Computed values

According to HSE06, Cr2IrO8Sb [Cmmm] (+0.75% [001] uniaxial strain) (remark: doubtful) has a maximum local spin moment of 2.802 μ_B.

According to PBEsol0, F34Fe7Sn7 [C2/m] (at the lattice parameters of Fe7Pb7F34) (remark: doubtful: the cell isn't fully relaxed) has a maximum local spin moment of 4.202 μ_B.

At the N12-SX level, Ti2V3N5 [P-6m2] shows a maximum local spin moment of 0.701 μ_B.

According to SCAN, VSe (vanadium monoselenide) [Cmcm] has a maximum local spin moment of 2.487 μ_B.

According to PBEsol, tetragonal potassium manganese trifluoride [I4/mcm] (+1.5% [001] uniaxial strain) (remark: not the ground state) has a maximum local spin moment of 4.563 μ_B, a magneto-crystalline anisotropy energy per atom (positive values indicate an easy axis) of -0.002 meV per atom, a magnetocrystalline anisotropy constant K (K > 0 for an easy axis) of -0.020 MJ/m³, an orbital part of the moment on the most strongly magnetic element of 0.000 μ_B, an energy relative to the unstrained structure of 0.752 meV per atom and a stress along the uniaxial loading direction (positive for tension) of 1.282 GPa. In experiments on unstrained KMnF3 (Pnma), the ordered moment is 4.8 μB (for Mn, 10 K, neutron powder diffraction).

According to LDA, Fe5Ir [Amm2] (remark: doubtful) has a maximum local spin moment of 0.139 μ_B.

According to PBEsol+SOC, C18H19F2FeN6O3S2 [Cc] has a maximum local spin moment of 0.869 μ_B and a maximum magnitude of the site-projected orbital moment of 0.113 μ_B.

At the HSE06 level, LaCuF6 [R-3m] (on the lattice of AcCuF6) shows a maximum local spin moment of 1.215 μ_B.

According to mBEEF, AsNiO2 [P1] (ferromagnetic order) has a maximum local spin moment of 1.623 μ_B.

At the PBEsol+SOC level, C14H20MnN2O10 [P-1] shows a maximum local spin moment of 4.513 μ_B and a maximum magnitude of the site-projected orbital moment of 0.000 μ_B.

At the r²SCAN level, CrCuO3SSr2 [Pmmn] (FM configuration) shows a maximum local spin moment of 2.654 μ_B.

According to HSE06, Ta2WVTe8 [P3m1] has a maximum local spin moment of 1.500 μ_B.

According to vdW-DF-C09, Y2CoCrO6 [R-3] has a maximum local spin moment of 2.412 μ_B.

At the optB86b-vdW+U level, UO2Br [Cmcm] (+2.4% uniaxial strain along [100]) shows a maximum local spin moment of 1.089 μ_B, an energy relative to the unstrained structure of 12.55 meV per atom and a stress along the uniaxial loading direction (positive for tension) of 7.803 GPa.

At the HSE06 level, CoInMn2N [P4/mmm] ((001) plane strained biaxially by -2%) shows a maximum local spin moment of 3.309 μ_B.

At the PBEsol level, NaTbS2 [R-3m] shows a maximum local spin moment of 5.774 μ_B.